Computed values

Within PBEsol, Al2LaZn3 [P6/mmm] is found to have an enthalpy of formation of -0.3 eV/atom.
Within PET-OMat-S (machine-learned potential), K3YI6 [R-3] is found to have an enthalpy of formation of -1.6 eV/atom.
Within HSE06, Cu2AlGaSe2Te2 [C2] is found to have an enthalpy of formation of -0.6 eV/atom.
Be3Zn3Se5Te [P3m1] was studied in r2SCAN+rVV10, where its enthalpy of formation equals -0.7 eV/atom.
La3ZnN [P4/mmm] was studied in WC, where its enthalpy of formation equals -0.7 eV/atom.
SrHfSb [I4/mmm] was studied in HSE06, where its enthalpy of formation equals -0.7 eV/atom.
K4Ca4BiAs3 [I4mm] was studied in r2SCAN, where its enthalpy of formation equals -1.0 eV/atom.
Zr2Co [I4/mcm] was studied in mBEEF, where its enthalpy of formation equals -0.3 eV/atom. Experimentally, Zr2Co (I4/mcm) has a formation enthalpy of -79.19 kJ/mol (298 K, direct synthesis calorimetry).